First-principles data

r²SCAN gives BaCaHf2O6 (space group P4/mmm) a lattice constant a of 4.116 Å, a lattice constant c of 8.229 Å, a density of 7.509 g/cm³ and a mean distance to the nearest neighbour of 2.213 Å. GFN1-xTB (tight binding) predicts that HfTi3O8 (space group Cmmm) (under uniaxial strain of +2% in the [100] direction, other dimensions fixed) has a hole mass (harmonic mean over directions) of 0.827 m_e, an energy relative to the unstrained cell of 3.141 meV/atom and a uniaxial stress, positive in tension of 5.110 GPa. MACE-MPA-0 (machine-learned potential) gives TaNbCN (space group Cm) (uniaxially strained by -3.6% along [010]) a volume of 10.9 Å³ per atom. Vashishta (force field) predicts that 10H-silicon carbide (space group P3m1) has a volume of 10.3 Å³ per atom. Measurements on it find a volume of 10.34 Å³/atom (diffraction). PBEsol predicts that MgPtAgGa (space group F-43m) (at 2 GPa) has a theoretical band gap of 0.00 eV. PBEsol predicts that BaTiO2S (space group Pmm2) (-1.6% biaxial strain in the (010) plane) has a theoretical band gap of 1.50 eV. PBE gives Ni2PI (space group Cm) a volume of 18.3 Å³ per atom. PET-MAD-S 1.6 (machine-learned potential) gives FeNiB2 (space group Pmn2_1) a volume of 7.7 Å³ per atom. LDA gives InGe (space group I-4m2) a formation energy of 0.19 eV per atom. r2SCAN+D3(BJ) predicts that Ga8Se5S3 (space group Cm) ((100)-plane biaxial strain: -1.2%) has a longest distance from S to its first shell of neighbours of 2.339 Å and a strain normal to the (100) plane of 0.816 %. PBE predicts that MgCd3S4 (space group Amm2) (uniaxially strained by -4.5% along [001]) has a volume of 24.9 Å³ per atom. PBEsol gives zincblende gallium arsenide ((110)-plane biaxial strain: +1%) a density of 5.219 g/cm³, a mean distance to the nearest neighbour of 2.458 Å, a shortest distance from As to its first shell of neighbours of 2.458 Å, a longest distance from As to its first shell of neighbours of 2.469 Å and a strain normal to the (110) plane of -0.518 %. Experiment gives unstrained GaAs (F-43m) a density of 5.32 g/cm³ (semi-insulating). PBE+D3(BJ) predicts that SnZrS4 (space group P3m1) has a formation energy of -1.09 eV per atom. PBE gives Pr2Mn9Co3P7 (space group Pm) a lattice constant a of 9.259 Å, a lattice constant b of 3.678 Å, a lattice constant c of 9.266 Å and a β of the conventional cell of 119.9 °. PBE gives W2SeTe3 (space group P3m1) (at 3 GPa) a theoretical smallest direct gap of 1.046 eV. PET-MAD-S 1.6 (machine-learned potential) predicts that CuBiO2 (space group Immm) ((010)-plane biaxial strain: -0.75%) has a volume of 16.1 Å³ per atom.